Computed values

strontium zirconium oxide (Sr2Zr3O8) (No. 12), external pressure of 4 GPa by rigid-ion Morse (force field) → volume 15.3 Å³/atom
barium scandium bismuth oxide (Ba2ScBiO6) (No. 148) by TASK → electron effective mass 0.52 m_e
TaCu2 intermetallic (No. 139) by EAM (force field) → elastic constant C11 183.5 GPa, elastic constant C12 51.52 GPa, elastic constant C13 121.5 GPa, elastic constant C33 189.0 GPa, elastic constant C44 90.17 GPa
MnS2 (R-3m) by HSE06 → largest spin moment on one atom 3.386 μB [experiment: MnS2 (Pa-3): ordered moment 5 μB (for Mn, 4.2 K)]
chromium germanide (CrGe2) (No. 180) by AM05 (remark: doubtful: it includes the strain energy of another functional's geometry) → formation energy -0.03 eV/atom
FePt2Pd (Pmmm), on the lattice of FePt2Ni by rVV10 → orbital moment of the most magnetic element 0.068 μB
titanium tin selenide (TiSn3Se8), two-dimensional (2D) nanosheet by LDA → density of states within about 0.2 eV of the Fermi level 0.178 states/eV per atom
barium niobium molybdenum oxide (Ba2NbMoO6) (No. 225) by PBEsol (remark: not the ground state) → volume 13.2 Å³/atom
LiAcFeH6 (P3m1) by r2SCAN → electron effective mass 0.97 m_e
La4RhAu2In intermetallic (No. 166), external pressure of 3 GPa by r2SCAN → volume 25.6 Å³/atom
InBiOS2 (No. 129) by BEEF-vdW → formation energy -0.82 eV/atom
Al3ScBN5 (No. 160) by PET-OMAD-S (machine-learned potential) → formation energy -1.22 eV/atom
yttrium phosphide (Y3P2) (No. 166) by PBEsol → density of states within about 0.2 eV of the Fermi level 0.730 states/eV per atom, shear modulus (Hill average) 22.97 GPa, Young's modulus (Hill average) 61.33 GPa, elastic constant C11 122.0 GPa, elastic constant C12 34.07 GPa, elastic constant C13 33.44 GPa
TiTa2Mo intermetallic (No. 131) by rMS-RPBEl (remark: doubtful: it includes the strain energy of another functional's geometry) → formation energy -0.04 eV/atom
Fe2Ta2LaSr3O12 (No. 1), alternating spin-up and spin-down (001) planes by r2SCAN → magnetic moment 0.00 μB/atom
indium yttrium aluminum nitride (InYAl2N4) (No. 156) by evGW0@r²SCAN → calculated smallest direct gap 2.462 eV
PbMoSe4 (P-1) by PET-OMat-S (machine-learned potential) (remark: doubtful: it relaxed to a cell whose proportions differ from the given one's by over 8%; without LO-TO splitting) → highest zone-center phonon 311 cm-1
hafnium tantalum silicide (HfTaSi) (No. 189) by PBEsol → volume 17.2 Å³/atom
Sc3As2Se (C2/m), Immm order by r2SCAN → lattice constant a 6.702 Å, lattice constant b 11.63 Å, lattice constant c 3.872 Å, density 4.901 g/cm³, mean distance to the nearest neighbour 2.707 Å
SnSeO5 (C2/c), at 6 GPa by HSE06 → onset of strong absorption (10 per μm) 5.412 eV, reflectance at 589 nm 8.620 %, refractive index at 589 nm 1.831, extinction coefficient at 589 nm 0.000, refractive index at 193 nm 2.012, extinction coefficient at 193 nm 0.416
delafossite silver indium oxide, biaxial ε_∥ = -3%, (11-20) plane by GLLB-SC → calculated smallest direct gap 2.255 eV [experiment: unstrained AgInO2 (3-layer polytype, R-3m): smallest direct gap 3.0 eV (powder, diffuse reflectance)]
CuBaPSe4 (No. 82) by r2SCAN → hole mass (harmonic mean over directions) 0.846 m_e, shear modulus (Hill average) 10.26 GPa, Young's modulus (Hill average) 27.54 GPa, elastic constant C11 53.95 GPa, elastic constant C12 23.03 GPa
rubidium aluminum sulfide (RbAlS2) (No. 15) by TASK → electron effective mass 0.76 m_e
Sc2BaTe4O12 (No. 2) by r2SCAN (remark: doubtful) → hole mass (harmonic mean over directions) 1.641 m_e
Ca3V2O8 (calcium orthovanadate) (No. 12), -1.5% uniaxial deformation along [010] by GW (G₀W₀@r²SCAN) → calculated smallest direct gap 6.008 eV [experiment: unstrained Ca3V2O8 (R3c): band gap 3.55 eV (powder, UV-vis diffuse reflectance)]
Ta3Ni4 intermetallic (No. 139), +1.6% biaxial strain parallel to (110), zero out-of-plane strain by PBEsol → density of states within about 0.2 eV of the Fermi level 0.520 states/eV per atom, energy relative to the unstrained cell 11.44 meV/atom, mean in-plane stress, positive in tension 8.093 GPa
tantalum tungsten molybdenum nitride (Ta2WMoN4) (No. 156) by PET-OMAD-S (machine-learned potential) (remark: without LO-TO splitting) → highest zone-center phonon 646 cm-1
copper zinc indium selenide (CuZnInSe3) (No. 8) by PBEsol0 → calculated smallest direct gap 1.513 eV
elpasolite GaKCs2F6, +3% uniaxial deformation along [001] by r2SCAN → volume 18.4 Å³/atom
Hf5Pd3 intermetallic (No. 123) by RPA@r²SCAN → formation energy -0.53 eV/atom
cesium sodium zinc fluoride (Cs2NaZnF6) (No. 225), biaxial ε_∥ = -1%, (111) plane by HSE03+SOC → calculated band gap 0.00 eV
tantalum molybdenum carbide (TaMoC2) (No. 187), shear strain of +4.5% between the [0001] and [11-20] directions by r2SCAN → density of states within about 0.2 eV of the Fermi level 0.495 states/eV per atom, mean Fermi velocity 3.793 10⁵ m/s, energy relative to the unstrained cell 10.86 meV/atom, shear stress 6.948 GPa